Simulation summary

- β-SnSe: vdW-DF3-opt2 sliding energy barrier 4.21 meV Å⁻²
- BaCuAl (P213), (111) surface: r²SCAN surface energy σ 0.85 J/m²
- ScFe2 (Fd-3m): PBEsol maximum magnetic moment on an individual atom 1.55 μB, saturation magnetisation μ_0M_s 0.73 T, magnitude of the spin polarization at the Fermi level 18 %, min(E_non-FM) − E_FM 87 meV per magnetic atom [measured: ScFe2 (P63/mmc): net moment = 0.967 μB/atom (at 4.2 K, by magnetometry)]
- BiSbSe2S2 (Cmc21): vdW-DF-cx calculated band gap E_g 0.75 eV